Computed values

compound & space group & system & measured & method & remark & result \\
\hline
C & P43212 & - & C (diamond, Fd-3m): bulk modulus = 446 GPa & GFN1-xTB (tight binding) & - & bulk elastic modulus 496 GPa \\
HgZn2Co3Zr3 & Amm2 & ε_biax = -4.5% in the (001) plane, all other strains zero & - & SevenNet-l3i5 (machine-learned potential) & - & energy difference ΔE with respect to the unstrained lattice 68.56 meV per atom; half-trace of the in-plane stress tensor (compression negative) -16.81 GPa \\
Sc2Se3 & Fddd & uniaxial strain ε = -1.5% along [001] & - & PBEsol & - & V/N 23.0 Å^3/atom \\
TlGaF6 & R-3 & - & - & HSE06 & doubtful & hole effective mass (harmonic mean over directions) 2.812 m₀ \\
AsSb & P21/m & - & AsSb (R3m): band gap = 0 eV (metallic, no gap) & HSE12s & - & calculated band gap E_g 0.00 eV \\
Pt3Co8 & C2/m & - & - & r²SCAN & - & density of states within about 0.4 eV of the Fermi energy 0.845 states/eV per atom; spin polarization around the Fermi energy -71.09 %; max. atomic spin moment m_s 1.991 μ_B \\
hcp Cu & P63/mmc & - & - & HSE06 & - & density of states within about 0.2 eV of the Fermi energy 0.237 states/eV per atom; Fermi-surface average of v_F 13.52 10⁵ m/s \\
Lu6P2SbAs3 & Cm & - & - & BEEF-vdW & - & density of states within about 0.4 eV of the Fermi energy 0.142 states/eV per atom \\